Sr$_{3}$ZnV$_{12}$O$_{32}$ [Cm] by HSE06 (remark: the magnetic order is undecided) => net magnetic moment 0.08 μB per atom
cesium tetratellurite [I$\bar{4}$2d] by an optimally tuned hybrid with spin-orbit coupling => calculated band gap 4.49 eV
Ga$_{7}$Ru(BF$_{4}$)$_{8}$ [P1] by r²SCAN => formation energy -2.54 eV per atom
Cu2ZnSiS4 [Pmn21] by the study of doping limits (r2SCAN, against HSE06's band edges) => n-type doping limit below the conduction-band bottom 1.50 eV, p-type doping limit above the valence-band top 0.14 eV
chalcopyrite copper aluminium disulphide by HSE06+D3 => volume 17.9 Å³ per atom [expt.: volume = 18.38 Å³/atom (diffraction)]
BeIn$_{2}$Se$_{4}$ [I$\bar{4}$] by G0W0 from r2SCAN (with r2SCAN's spin-orbit coupling added) => calculated least direct gap by G0W0 with spin-orbit coupling 2.46 eV, calculated excess of the least direct gap over the band gap by G0W0 with spin-orbit coupling 0.00 eV
TlSr$_{16}$Co$_{7}$Nb$_{8}$O$_{48}$ [Fm$\bar{3}$m], ISPIN = 1 by r2SCAN+U => volume 12.1 Å³ per atom
BaPt [P6$_{3}$/mmc], neutral vacancy on the Pt sublattice, in the platinum-rich limit by PBEsol => formation energy 1.69 eV